r²SCAN+rVV10 gives AgC4N3 in Ima2 a Raman scattering efficiency of the strongest peak in the 1800–2800 cm⁻¹ range of 729.3 10⁻⁹ per cm and steradian. r²SCAN gives the (101) facet of orthorhombic CuAl4As3TeSe in Imm2, orthorhombic (remark: may be polar) a surface energy σ of 0.72 J m-2. HSE06 gives stibnite Sb2S3 in Pnma a calculated minimum direct band gap of 1.96 eV. In experiments on it, the smallest direct gap is 1.72 eV (single crystal, optical absorption). r²SCAN gives rhombohedral CaAlC in R-3m, rhombohedral a ρ of 2.60 g/cm^3, a cohesive energy per atom of 4.66 eV atom⁻¹ and a total DOS at the Fermi energy of 0.248 per eV per atom. r²SCAN predicts that CaMg5Ta2O2N6 in P1 has an atomic volume of 10.7 Å³ per atom. r²SCAN gives the (120) facet of orthorhombic Co7ZnB4 in Amm2, orthorhombic a workfunction of 4.67 eV. r²SCAN+rVV10 gives orthorhombic Li3TaSb8O16 in C222, orthorhombic an atomic volume of 14.8 Å³ per atom. r²SCAN+rVV10 gives monoclinic Ni2RhIr2 in C2/m, monoclinic a ρ of 15.96 g/cm^3, a ΔE vs. competing phases of 33 meV atom⁻¹, a cohesive energy per atom of 6.15 eV atom⁻¹ and a total DOS at the Fermi energy of 1.12 per eV per atom. LDA predicts that monoclinic TiAgAu3 in Cm, monoclinic has an atomic volume of 16.0 Å³ per atom. HSE06 predicts that Ge4Se3S in R3m has a calculated band gap of 0.64 eV. Experiment gives GeS0.25Se0.75 (alloy, Pnma) a band gap of 1.27 eV (nanostructure, diffuse reflectance). the Bethe-Salpeter equation (on r²SCAN's bands) predicts that Sr3PdO4 in Pnma has a BSE-calculated electron–hole binding energy of the lowest-lying spin-singlet exciton of 1.695 eV, an energy of the first bright exciton relative to the lowest singlet exciton of 1352 meV, an energy of the first non-dark singlet exciton relative to the lowest singlet of 477 meV, a total oscillator strength density of the lowest-lying bright exciton of 0.23 per nm³, a first bright exciton's oscillator strength in its most strongly absorbed polarisation of 0.7 per nm³ and an exciton singlet–triplet splitting of 424.9 meV. r²SCAN gives the (10-12) facet of trigonal Pb4La4Ti7O24 in P-3, trigonal a surface energy σ of 1.03 J m-2. r²SCAN gives monoclinic Sc4Hf2Si6O19N2 in C2/m, monoclinic an atomic volume of 11.7 Å³ per atom. r²SCAN predicts that tetragonal CuCdZnAlTe4 in I-4, tetragonal has an atomic volume of 29.5 Å³ per atom. r²SCAN, for the best-conducting or the mean polarisation predicts that Sr2Nd4Y2Bi4O6Te in I4mm has a lowest plasmon resonance energy (max-conductivity or avg. polarization) of 2.08 eV. HSE06 predicts that triclinic Th4TiGe4MoN14 in P1, triclinic has a calculated minimum direct band gap of 3.63 eV, a calculated E_gap with SO coupling of 3.53 eV, a ρ of 7.62 g/cm^3 and a ΔE vs. competing phases of 21 meV atom⁻¹.